HSE06 gives MgScNO [Pbcm] (at 4.5 GPa) an electron band mass of 0.62 m0. vdW-DF predicts that LaNi2C4 [I41/amd] (at the lattice parameters of LaNi2O4) has a DOS near E_F (about ±0.4 eV) of 0.251 states/eV per atom. rVV10 gives carbon ditelluride (CTe2) [Cmce] a volume per atom of 33 Å^3/atom. HSE06 predicts that M'-type yttrium tantalate (strained +1.2% in shear between [100] and [010]) has a calculated lowest direct band-gap energy E_dir of 6.148 eV, an elastic strain energy of 0.406 meV/atom and a shear component of the stress tensor of 0.885 GPa. Experimentally, unstrained YTaO4 (C2/c) has a band gap of 5.0 eV (transmittance). HSE06 predicts that β-SrGeP2O8 (remark: doubtful: it includes the strain energy of another functional's geometry) has an E_f of -2.5 eV atom⁻¹. LDA predicts that VHf2SeS5 [Cm] (at 3 GPa) has a net spin moment of 0.1 μ_B/atom. r²SCAN gives SrInB2O6 [R-3] a volume per atom of 13 Å^3/atom. DD-RSH-CAM+SOC gives C8H6Br4 [P-1] (at 8 GPa) a calculated E_g of 4.4 eV. rev-vdW-DF2 predicts that HfZrSeO5 [Pm] has an E_f of -2.5 eV atom⁻¹. MACE-MPA-0 (machine-learned potential) gives La3Li2Sn2 [Immm] a polycrystalline shear modulus in the Voigt-Reuss-Hill approximation of 16.83 GPa, a Young's modulus (Voigt–Reuss–Hill average) of 43.77 GPa, a Poisson's ratio (Hill) of 0.300, a polycrystalline P-wave velocity of 3.307 km s⁻¹, a polycrystalline transverse sound velocity of 1.768 km s⁻¹ and a Debye temperature derived from elastic moduli of 190.4 K. PBEsol gives ScNiO3 [R3c] a polycrystalline transverse sound velocity of 3.564 km s⁻¹ and a Debye temperature derived from elastic moduli of 553.6 K. PBEsol predicts that In6P4AsSb [P3m1] has an E_f of -0.1 eV atom⁻¹. r²SCAN gives Ba2BiBr [R-3m] (on the lattice of Ba2BiI) a polycrystalline shear modulus in the Voigt-Reuss-Hill approximation of 8.64 GPa, a Young's modulus (Voigt–Reuss–Hill average) of 21.64 GPa, a c11 of 32.31 GPa, a c12 of 10.71 GPa and a c13 of 7.29 GPa. PBEsol gives ordered Ge1.5Si1.5N4 [R3] a volume per atom of 10 Å^3/atom. r²SCAN gives CaAl2Sb [P4/mmm] (at the lattice parameters of CaIn2Sb) a mean Al-site bond distance (CN = 12) of 3.388 Å. r²SCAN predicts that ordered In0.5Ga0.5As [P-4m2] (at the lattice parameters of InGaSb2) has an incompressibility of 17 GPa. PET-OMat-S (machine-learned potential) predicts that MnFeCoNi [R3m] has a polycrystalline shear modulus in the Voigt-Reuss-Hill approximation of 92.17 GPa, a Young's modulus (Voigt–Reuss–Hill average) of 125.1 GPa, a c11 of 161.4 GPa, a c12 of -38.25 GPa, a c13 of -68.72 GPa and a c33 of 262.6 GPa. As measured, MnFeCoNi (Fm-3m) has a shear modulus of 77 GPa (polycrystal). HSE06 gives LiAgC2 [P-6m2] (+3% biaxial strain parallel to (0001), zero out-of-plane strain) a mean nearest-neighbour distance of 1.720 Å, a shortest Ag–X distance (X in the first shell) of 2.046 Å and a maximum first-shell bond length around silver of 2.046 Å. rev-vdW-DF2 predicts that ordered Zr0.5Ti0.5Te2 [P2/m] (under uniaxial strain of +1% in the [001] direction) has a calculated E_g of 0.0 eV. PBEsol predicts that Sc5BiSiSe3S2 [Cm] has an E_f of -1.3 eV atom⁻¹. r²SCAN gives ScTiFe2 [P4/mmm] (remark: doubtful) a DOS near E_F (about ±0.2 eV) of 1.042 states/eV per atom, a Fermi velocity averaged over the Fermi surface of 3.103 10⁵ m/s, a spin polarization P close to the Fermi level of -46.84 % and a max. atomic spin moment m_s of 2.314 μB. r²SCAN predicts that MnAu4Mg3 [I4/mmm] (+0.75% biaxial strain in the (001) plane) has a DOS near E_F (about ±0.2 eV) of 0.296 states/eV per atom, a spin polarization P close to the Fermi level of -6.56 %, a max. atomic spin moment m_s of 4.190 μB, an elastic strain energy of 0.393 meV/atom and an avg. in-plane stress (+ = tension) of 0.209 GPa. PBEsol predicts that Na2MnTeO6 [R3] (spins alternating (10-10) planes) has a net spin moment of 0.0 μ_B/atom. vdW-DF-cx gives Zr4VMo5Ir2 [Amm2] a DOS near E_F (about ±0.4 eV) of 0.838 states/eV per atom. rev-vdW-DF2 gives MoTaS4 [P-6m2] (ε = -1.5% along [0001], all other strain components zero) a calculated E_g of 0.0 eV. MN15 gives AsSBr [P-1] (remark: doubtful: the cells may differ in a second way, such as a distortion that only some of them made, so their differences needn't come from the stated change) a calculated E_g of 3.3 eV. Experimentally, AsSBr (phase not stated) has a band gap of 2.5 eV (temperature dependence of conductivity). LDA predicts that Pd2Te3 [R-3m] has a volume per atom of 22 Å^3/atom. r²SCAN predicts that NbCr3Al2C2 [P3m1] (-3% biaxial strain in the (0001) plane) has an elastic strain energy of 27.64 meV/atom and an avg. in-plane stress (+ = tension) of -13.00 GPa. PET-OMat-S+D3(BJ) (machine-learned potential) predicts that La2CCl2 [P-3m1] has a polycrystalline shear modulus in the Voigt-Reuss-Hill approximation of 20.22 GPa, a Young's modulus (Voigt–Reuss–Hill average) of 51.34 GPa, a c11 of 87.56 GPa, a c12 of 33.40 GPa, a c13 of 15.02 GPa and a c33 of 50.88 GPa. PBEsol predicts that Mn5Si3 [P63/mcm] (under biaxial strain of -1% in the (0001) plane) has a volume per atom of 11 Å^3/atom. Experimentally, unstrained Mn5Si3 (P63/mcm) has a volume of 12.44 Å³/atom (diffraction). r²SCAN predicts that Ni6Cu2SnPb11 [Pm] has a crystallographic density D_x of 11.12 g cm⁻³, a mean nearest-neighbour distance of 2.668 Å, a lattice constant a of 7.629 Å, a lattice parameter b of 4.376 Å, a c-axis lattice parameter of 13.12 Å and a conventional unit-cell parameter β of 101.1 °. MACE-MPA-0 (machine-learned potential) gives Zr4ZnCdC [P-1] (remark: without LO-TO splitting) a top zone-centre optical mode of 453 cm-1.